crystal; space group; case; functional; remark; result; experiment
IrO₂; -; two-dimensional structure; r2SCAN+rVV10; -; density of states within about 0.2 eV of the Fermi energy 0.840 states/eV per atom; -
IrSb3; Im-3; -2.4% uniaxial strain along [111], other dimensions held; AM05; -; "strain energy per atom 8.555 meV per atom; σ_uniaxial (tensile > 0) -4.630 GPa"; -
GaN₆Sc₄Y; Cmmm; (010) biaxial strain, ε = -1.6%; r2SCAN; -; "maximum first-shell Ga–neighbour separation r_max 2.255 Å; (010) out-of-plane strain 1.089 %"; -
Sn2GeSi; P-4m2; -; r2SCAN; without LO-TO splitting; top zone-centre optical mode 341 cm-1; -
C₂FeN₂S₂; P-1; (001) biaxial strain, ε = +1.6%; rVV10; -; calculated electronic band gap 0.38 eV; unstrained C2FeN2S2 (C2/m): band gap = 3.2 eV (powder, diffuse reflectance)
NbOS; -; two-dimensional structure; PBE; -; electron work function 5.98 eV; -
Au₂BiO₄Sc; P-3m1; (0001) biaxial strain, ε = +0.75%; r2SCAN; -; "unit-cell edge length a 3.466 Å; D_calc 9.169 g cm⁻³; average distance from each atom to its closest neighbor 2.089 Å; shortest center-to-vertex distance in the Sc coordination polyhedron 2.194 Å; maximum first-shell Sc–neighbour separation r_max 2.194 Å; (0001) out-of-plane strain -0.561 %"; -
LiMnO₄Sn; Imma; -; PBE+U; -; "unit-cell edge length a 5.891 Å; b lattice parameter 6.226 Å; unit cell dimension c 9.171 Å"; -
inverse perovskite Ca₃OPb; -; -; PBEsol; -; "G_Hill 48.07 GPa; Young's modulus E in the Hill approximation 112.7 GPa; elastic modulus C11 112.5 GPa; elastic modulus C12 29.52 GPa; elastic modulus C44 53.04 GPa; polycrystalline Poisson's ratio ν (Hill average) 0.172"; -
Br₃La₃Mn; Pm-3m; spin-unpolarized; LDA; -; calculated electronic band gap 0.00 eV; -
Co₂NiPt; Pmmm; -; SevenNet-0 (machine-learned potential); -; ΔHf -0.01 eV atom⁻¹; -
Ba3RhMn2O9; R3m; -; PET-OMat-S (machine-learned potential); -; "G_Hill 46.57 GPa; Young's modulus E in the Hill approximation 119.2 GPa; elastic modulus C11 175.8 GPa; elastic modulus C12 55.32 GPa; elastic modulus C13 40.07 GPa; elastic modulus C33 189.8 GPa"; -
antifluorite K₂S; -; -; PBE; -; "unit-cell edge length a 7.435 Å; D_calc 1.782 g cm⁻³; average distance from each atom to its closest neighbor 3.220 Å"; a = 7.39 Å (fluorite, X-ray diffraction), density = 1.74 g/cm³
NbO₄Sc; P-4m2; -; PBEsol; -; "D_calc 5.360 g cm⁻³; average distance from each atom to its closest neighbor 2.006 Å; unit-cell edge length a 3.482 Å; unit cell dimension c 5.159 Å; Sc-site bond length averaged over the 8 nearest neighbours 2.225 Å"; -
EuTe; Fm-3m; -; r2SCAN; doubtful: it includes the strain energy of another functional's geometry; ΔHf -1.96 eV atom⁻¹; formation enthalpy = -389.9 kJ/mol (rock-salt, 298 K)
CoNi₂Sn₆; Immm; -; rSCAN; -; density of states within about 0.2 eV of the Fermi energy 0.354 states/eV per atom; -
HfO₂; P4₂/nmc; -; r2SCAN0; -; calculated electronic band gap 7.44 eV; HfO2 (phase not stated): band gap = 5.5 eV
LuO₈ScTa₂; P2; -; PBE0; -; calculated direct band gap 6.461 eV; -
O3-NaCoO2; R-3m; at 20 GPa; PBE; -; wavenumber of the lowest-lying optical phonon at the Brillouin zone centre (negative if imaginary) 252.7 cm-1; -
Ba₂BiO₆Ta; Amm2; in the Pb₂BiTaO₆ lattice; HSE06@PBE; -; calculated electronic band gap 1.93 eV; Ba2BiO6Ta (R-3): band gap = 3.2 eV (film, 40 nm, optical absorption)
CSeSi₂Te₅; P3m1; -; rVV10; doubtful: the result may have an error that comes from the set-up or the analysis; average first-shell bond length around the Si site 2.926 Å; -
Cd₃PbSe₂Te₂; Cm; -; GLLB-SC; -; electron effective mass 0.26 m₀; -
cubic perovskite O₃SrTi; -; under biaxial strain of +2.4% in the (110) plane, other dimensions fixed; rigid-ion Morse (force field); without LO-TO splitting; top zone-centre optical mode 661 cm-1; unstrained O3SrTi (cubic perovskite, Pm-3m): highest zone-centre phonon = 544 cm⁻¹ (single crystal, 300 K, infrared ellipsometry)
Ga₃In₅Te₈; C2; +1.5% shear, axes [100] and [010]; LDA; -; calculated electronic band gap 0.18 eV; -
MoN₆Nb₅; Amm2; -2% strain applied along the [010] axis; rev-vdW-DF2; -; density of states within about 0.4 eV of the Fermi energy 0.210 states/eV per atom; -
Na₂Pt; P6₃/mmc; under biaxial strain of +1.5% in the (10-10) plane, other dimensions fixed; LDA; without LO-TO splitting; top zone-centre optical mode 238 cm-1; -
WC-type MoN; P-6m2; (10-10) biaxial strain, ε = -3%; r2SCAN; -; wavenumber of the lowest-lying optical phonon at the Brillouin zone centre (negative if imaginary) 524.4 cm-1; -
CaMnO₄Sn; Imma; +1% strain applied along the [100] axis; LDA; doubtful; "density of states within about 0.4 eV of the Fermi energy 0.153 states/eV per atom; DOS spin polarization near EF 57.03 %"; -
Sn4GeSiO8; P3m1; -; RPBE; -; calculated electronic band gap 1.41 eV; -
Mo₄S₇Se; P3m1; (0001) biaxial strain, ε = -4.5%; GFN1-xTB (tight binding); doubtful: it relaxed to a cell whose proportions differ from the given one's by over 8%; "strain energy per atom 45.56 meV per atom; average in-plane normal stress (+ tensile, − compressive) -9.650 GPa"; -
HfO₈Ti₂Zr; C222; (100) biaxial strain, ε = +2%; PBEsol; -; calculated electronic band gap 2.27 eV; -
SrV2P4O14; P-1; +1.5% uniaxial strain along [010]; PBEsol; -; volume per atom 12.2 Å3/atom; -